Computed values

LDA predicts that tetragonal ordered W₀.₅Mo₀.₅O₃ [P4/mmm] has a density of states within about 0.2 eV of the Fermi energy of 0.081 states/eV per atom.

rigid-ion Morse (force field) gives orthorhombic CaSrZr₂O₆ [Amm2] an atomic volume of 14.3 Å³/atom.

r2SCAN gives orthorhombic InAl₂As₂Sb [Imm2] (-1% uniaxial strain along [001]) an effective mass of electrons of 0.09 m_0.

PBE gives tetragonal ordered W₀.₇₅Mo₀.₂₅O₃ [I4mm] (+2% uniaxial strain along [110]) (remark: doubtful: the gap is so narrow that the bands may be inverted) a directionally averaged hole effective mass (harmonic mean) of 1.637 m_0.

PBE predicts that SiGe [Imm2] (on the lattice of SiSn) (remark: doubtful) has a Hill-averaged Poisson ratio of -0.083.

HSE06@PBE predicts that rhombohedral ordered Mg₀.₅Zn₀.₅S [R3m] has a calculated energy gap of 3.61 eV.

PET-MAD-S 1.6 (machine-learned potential) predicts that TiZr2NbSi4 [Pmmm] has a formation enthalpy of -0.46 eV/atom.

PBEsol predicts that tetragonal La₂PbSnO₆ [P4/mmm] has an atomic volume of 15.2 Å³/atom.

WC gives Hf2ZrNb3N6 [P3m1] (+2% biaxial strain in the (0001) plane) a density of states within about 0.4 eV of the Fermi energy of 0.389 states/eV per atom.

r2SCAN gives ThBi2 [P4/nmm] (at 4 GPa) (remark: without LO-TO splitting) a highest phonon wavenumber at q = 0 (without LO–TO splitting) of 124 1/cm.

PBE predicts that trigonal ordered Ge₀.₆₂₅Sn₀.₃₇₅ [P3m1] has an atomic volume of 28.4 Å³/atom.

PBE gives Sn5Si6 [C2/c] a density of states within about 0.4 eV of the Fermi energy of 0.461 states/eV per atom.

r2SCAN gives a sheet of Hf2ZrTiN4Br4 (+1.5% biaxial strain in its plane) (remark: doubtful) an electron affinity χ of 5.11 eV.

PBE gives AlBNAs [P3m1] (at 5 GPa) a calculated Eg^dir of 0.466 eV.

PBEsol predicts that Fe2Co3Ag3 [P4mm] (+1.5% uniaxial strain along [001]) has a net spin moment of 1.28 μB per atom.

r2SCAN predicts that C40 CrSi₂ [P6₂22] has a G_VRH of 176.7 GPa, a Young's modulus (Voigt–Reuss–Hill average) of 418.1 GPa, a C11 of 455.2 GPa, a C12 of 74.91 GPa and a C13 of 115.4 GPa. When CrSi2 (P6222) is measured, the shear modulus is 147 GPa, the Young's modulus is 354.6 GPa, the C11 is 372.2 GPa (single crystal), the C12 is 45.3 GPa (single crystal) and the C13 is 82.6 GPa (single crystal).

optB88-vdW gives rhombohedral ordered ScTe₀.₅Se₀.₅ [R3̄m] (remark: doubtful) an average Fermi velocity of 3.143 10⁵ m/s.

MACE-MPA-0 (machine-learned potential) predicts that 8H-SiC [P63mc] (+0.8% biaxial strain in the (0001) plane) has an atomic volume of 10.7 Å³/atom. Measurements on unstrained SiC (8-layer polytype, P63mc) find a volume of 10.34 Å³/atom (diffraction).

GW (G0W0 from PBE) gives tetragonal BaSrTi₂O₆ [P4/mmm] (at 6 GPa) a calculated energy gap of 3.18 eV. As measured, Ba0.5Sr0.5TiO3 (alloy, Pm-3m) has an optical gap of 3.96 eV (film).

rev-vdW-DF2 predicts that trigonal AuTlAsCl [P3m1] (at 2 GPa) has a density of states within about 0.2 eV of the Fermi energy of 0.633 states/eV per atom.

PBEsol predicts that Heusler Co₂FeGa has an atomic volume of 11.2 Å³/atom. Experimentally, it has a volume of 11.80 Å³/atom (diffraction).

PBE+D3(BJ) gives InGa3TeSe3 [P3m1] (remark: doubtful) a G_VRH of 14.09 GPa, a Young's modulus (Voigt–Reuss–Hill average) of 36.39 GPa, a C11 of 67.05 GPa, a C12 of 32.79 GPa, a C13 of 12.38 GPa and a C33 of 35.38 GPa.

PBE predicts that tetragonal BaTiO₃ [P4mm] (at 7.5 GPa) (remark: without LO-TO splitting) has a highest phonon wavenumber at q = 0 (without LO–TO splitting) of 514 1/cm. As measured, BaTiO3 (P4mm) at ambient pressure has a highest zone-centre phonon of 515 cm⁻¹ (single crystal, Raman).

rigid-ion Morse (force field) gives cassiterite (SnO₂) a bulk elastic modulus of 214 GPa. In the lab, SnO2 (P42/mnm) shows a bulk modulus of 212.3 GPa (adiabatic).

LDA gives cubic PbTe [Fm3̄m] a bulk elastic modulus of 49 GPa. As measured, it has a bulk modulus of 39.8 GPa.

SevenNet-l3i5 (machine-learned potential) predicts that rhombohedral VMoN₂ [R3̄m] (remark: doubtful: it relaxed to a cell whose proportions differ from the given one's by over 8%) has a formation enthalpy of -0.57 eV/atom.

PBEsol predicts that hexagonal Ta₃RuC₂ [P6₃/mmc] has a density of states within about 0.4 eV of the Fermi energy of 0.516 states/eV per atom.

PBEsol gives W3Ge2Si4 [Cm] (remark: doubtful: it includes the strain energy of another functional's geometry) a formation enthalpy of -0.27 eV/atom.

GFN1-xTB (tight binding) predicts that a freestanding sheet of ZrS₂ (-0.75% uniaxial strain along a shortest lattice vector) has a calculated Eg^dir of 1.104 eV.

PBE gives triclinic MnAlO₃ [P1̄] a calculated energy gap of 1.28 eV.

HSE06+D3(BJ) gives gamma-Mg₂SiO₄ (+5.4% shear strain between [001] and [110]) a calculated energy gap of 6.38 eV. Experiment gives unstrained Mg2SiO4 (forsterite, Pnma) an optical gap of 7.5 eV (single crystal, onset of absorption, possibly excitonic, band gap may be higher, optical transmission).

PBE predicts that orthorhombic Cs₂Te₃ [Cmc2₁] has a directionally averaged hole effective mass (harmonic mean) of 1.067 m_0.